We ran vdW-DF-cx on the (101) facet of Ni$_{2}$B (dinickel boride) [I4/mcm, No. 140] (d$_{slab}$ = 4.8 Å) (remark: doubtful: it includes the strain energy of another functional's geometry) and found that its surface formation energy is 2.75 J m-2.
Experiment gives WSSe (P3m1) an optical gap of 1.84 eV (film, 1 layer, photoluminescence band centre). We ran HSE06@PBE on WSSe [P$\bar{3}$m1, No. 164] (+1.5% biaxial strain in the (0001) plane, indexed on the ordered cell) and found that its calculated largest energy gap near the Fermi level is 1.197 eV and its calculated energy gap between occupied and unoccupied states is 1.197 eV.
When HfTa2MoW2C6 [Pm] is calculated with LDA (remark: doubtful: it includes the strain energy of another functional's geometry), the heat of formation is -0.34 eV per atom.
When a (010)-oriented SnGeSiN$_{4}$ surface [P2$_{1}$/m, No. 11] (d$_{slab}$ = 7.9 Å) is calculated with r2SCAN, the conduction band minimum below the vacuum level is 5.39 eV.
When a (11$\bar{2}$0)-oriented Y$_{2}$Sc$_{2}$Si$_{3}$ surface [P$\bar{6}$m2, No. 187] (d$_{slab}$ = 7.1 Å) is calculated with CHGNet 0.3.0 (machine-learned potential), the surface formation energy is 0.78 J m-2.
When a neutral missing As atom (site 5 of 7) in In$_{6}$AlAs$_{7}$ [P1, No. 1] (periodic cell with 28 atoms) is calculated with r2SCAN, the average displacement of first-nearest-neighbor atoms away from the defect site is -0.230 angstrom and the largest atomic shift in the host crystal is 0.689 angstrom.
When Sn3SSeTe [P3m1] is calculated with r2SCAN, the atomic volume is 28.5 Å^3/atom.
We ran PBE on a (100)-oriented Co$_{2}$Al$_{5}$ surface [C2/m, No. 12] (d$_{slab}$ = 11.1 Å) and found that its DOS within ~0.2 eV of E$_{F}$ is 0.540 states/eV per atom.
When a neutral S vacancy (next to 3 In) in InGaS2 [P-6m2] (32-atom cell, from the pure elements) is calculated with PBE+D3(BJ), the defect formation enthalpy ΔH$_{f}$ is 2.06 eV.
When the (001) surface of Ti4VCN4 [Immm] (22.3 Å film) is calculated with PBE, the electron work function is 3.31 eV.
We ran PBEsol on the (111) facet of Ru (elemental ruthenium) [Fm$\bar{3}$m, No. 225] (d$_{slab}$ = 10.9 Å) and found that its DOS within ~0.2 eV of E$_{F}$ is 1.233 states/eV per atom.
We ran PET-MAD-S 1.6 (machine-learned potential) on SnGeSi8C10 [P1] and found that its bulk modulus K is 196 GPa.
When a (100)-oriented ZrLi surface [P4/nmm, No. 129] (d$_{slab}$ = 9.0 Å) is calculated with r2SCAN, the electron work function is 2.97 eV.
We ran PBEsol on a neutral S vacancy defect in Ge3SSeTe [P3m1] (24 atoms per supercell) and found that its average displacement of first-nearest-neighbor atoms away from the defect site is -0.111 angstrom and its largest atomic shift in the host crystal is 0.165 angstrom.
When a neutral missing N atom (next to 4 B) in AlB$_{3}$N$_{4}$ [Amm2, No. 38] (periodic cell with 48 atoms) is calculated with PBEsol, the average displacement of first-nearest-neighbor atoms away from the defect site is 0.186 angstrom and the largest atomic shift in the host crystal is 0.234 angstrom.
We ran PBEsol on a (100)-oriented In$_{3}$GaTe$_{4}$ surface [I$\bar{4}$2m, No. 121] (d$_{slab}$ = 12.4 Å) and found that its surface formation energy is 0.21 J m-2.
We ran SevenNet-l3i5 (machine-learned potential) on Ca$_{6}$As$_{2}$Cl$_{3}$Br$_{3}$ [P$\bar{4}$m2, No. 115] and found that its heat of formation is -1.93 eV per atom.
We ran r2SCAN on YScTaNbO$_{8}$ [P2, No. 3] (remark: doubtful: it includes the strain energy of another functional's geometry) and found that its energy relative to the composition-weighted average of YScTa$_{2}$O$_{8}$ and YScNb$_{2}$O$_{8}$ in their P2 forms is 0.341 meV/atom.
When the (0001) surface of 4H diamond (C) [P63/mmc] (4.1 Å film, hydrogen-capped) is calculated with PW91, the surface energy γ relative to the bulk crystal and gas-phase H$_{2}$ is -1.053 J m-2.
We ran PBEsol on Bi-site Sn in BiRuO$_{3}$ [R3c, No. 161] (1 out of 6) and found that its energy of substitution is -0.39 eV.
Experiment gives Cu (Fm-3m) a mean surface energy of 1.78 J/m². When the (001) surface of Cu [Fm-3m] (3.6 Å film) is calculated with PBEsol, the surface formation energy is 1.78 J m-2.
When the (100) facet of Cs$_{2}$S$_{3}$ (dicesium trisulfide) [Cmc2$_{1}$, No. 36] (d$_{slab}$ = 11.4 Å) is calculated with PBE0@PBE, the calculated bandgap energy is 3.30 eV.
We ran PBEsol on a (110)-oriented zincblende aluminum monophosphide surface [F$\bar{4}$3m, No. 216] (d$_{slab}$ = 7.7 Å) and found that its conduction band minimum below the vacuum level is 4.49 eV.
When O-site F (site 6 of 6) in Pb$_{3}$ZrTi$_{2}$O$_{9}$ [P4mm, No. 99] (1 out of 18) is calculated with HSEsol (remark: doubtful), the total magnetic moment per cell is 0.243 μB and the maximum spin magnetic moment on a single atom is 0.147 μB.
We ran PBEsol on a neutral Ti vacancy in TiO2 [Imma] (under +3% of biaxial strain in the (100) plane, 30-atom cell) and found that its average displacement of first-nearest-neighbor atoms away from the defect site is 0.235 angstrom and its largest atomic shift in the host crystal is 0.538 angstrom.
When CsI (Fm-3m) is measured, a = 7.66 Å (β, rock-salt). When CsI (CsCl type, Pm-3m) is measured, the density is 4.51 g/cm³. We ran PBEsol on CsI (caesium iodide) [Fm$\bar{3}$m, No. 225] and found that its a-axis lattice constant is 7.646 angstrom, its ρ is 3.861 g/cm3, its mean nearest-neighbour (NN) spacing is 3.823 angstrom and its minimum atomic pair distance r$_{min}$ is 3.823 angstrom.
When a neutral Se-on-Hg antisite in Mg3HgS2Se2 [Pmm2] (32-atom cell, from the pure elements) is calculated with SevenNet-l3i5+D3(BJ) (machine-learned potential), the defect formation enthalpy ΔH$_{f}$ is 1.42 eV.
When Sn$_{3}$Ge$_{2}$SiN$_{8}$ [Pm, No. 6] is calculated with PET-OMat-S+D3(BJ) (machine-learned potential), the heat of formation is -0.12 eV per atom.
When a (11$\bar{2}$0)-oriented Mg$_{4}$S$_{3}$Te surface [P3m1, No. 156] (d$_{slab}$ = 6.2 Å) is calculated with rSCAN (remark: doubtful: it includes the strain energy of another functional's geometry), the surface formation energy is 0.50 J m-2.
We ran PBE+D3(BJ) on KNaBaSnO$_{4}$ [P$\bar{1}$, No. 2] and found that its electron effective mass m* is 0.34 m0.
We ran PBE on PtIr [R$\bar{3}$m, No. 166] (remark: doubtful: it includes the strain energy of another functional's geometry) and found that its heat of formation is 0.11 eV per atom.
We ran PBE on a (110) film of Ca2SrPBi (about 9 Å thick (on the ordered crystal's own axes)) and found that its VBM depth below vacuum is 3.57 eV.